## RbNiRhF6 in Imma
PBE+U results
V/N: 16 Å³ per atom

## ordered Ba0.5Sr0.5HfO3 in Fm-3m
WC results
me*: 0.45 m₀

## Mg6SSe5 in P3m1
GGA-PBE results
computed minimum direct band gap: 2.634 eV

## Al3RhN in Pm-3m
GGA-PBE results
lowest zone-center optical phonon frequency (negative if imaginary): 83.81 cm⁻¹

## ordered Ge0.375Si0.625 in Cmm2, -1.6% [010] uniaxial strain
GFN1-xTB (tight binding) results
remark: doubtful: the gap is so narrow that the bands may be crossed or inverted
computed band gap: 0.1 eV

## ordered Cd2NiSe1.5Te1.5 in Pm
GGA-PBE results
theoretical density: 5.711 g cm⁻³
average nearest-neighbor distance: 2.582 Å
unit-cell edge length a: 7.509 Å
b: 4.328 Å
length of lattice vector c: 10.62 Å
conventional unit-cell parameter β: 90.43 deg

## Ba2SrIrO6 in Fm-3m
SevenNet-0 (machine-learned potential) results
remark: not the ground state
formation energy from the elements: -2.1 eV per atom

## InAlO3 in R32, in the InGaO3 lattice
GGA-PBE results
computed band gap: 1.9 eV

## ordered W0.25Mo0.75Te2 in P-6m2, +3% strain along the [0001] axis, no transverse cell relaxation
rev-vdW-DF2 results
me*: 0.51 m₀

## Pb2CoZnO4 in P4/mmm
GGA-PBE results
remark: doubtful: it includes the strain energy of another functional's geometry
formation energy from the elements: -0.8 eV per atom

## MgZn2O3 in Cmc21, biaxially strained by +1.5% in the (001) plane
GGA-PBE results
me*: 0.23 m₀

## Pb2TiSnO6 in Amm2
PW91 results
me*: 0.37 m₀

## InAlAsBi in P3m1, in the InAlAsSb lattice
GGA-PBE results
average nearest-neighbor distance: 2.574 Å
average nearest-neighbor distance at the 4-coordinate Bi site: 2.754 Å

## zinc blende indium mononitride, -3% biaxial (001) strain at constant perpendicular cell length
PBE+D3(BJ) results
remark: without LO-TO splitting
highest Γ-point phonon frequency: 506 cm⁻¹
observed: InN (F-43m): highest zone-centre phonon = 457 cm⁻¹ (film, Raman scattering)

## Zr2MoRh3 in R-3m, biaxially strained by +3% in the (0001) plane
PET-OMat-S (machine-learned potential) results
V/N: 18 Å³ per atom

## Y3Sc2InN6 in Cm, biaxially strained by +1% in the (001) plane
GGA-PBEsol results
longest In–neighbour distance in the first coordination sphere: 2.529 Å
out-of-plane strain normal to (001): -0.591 %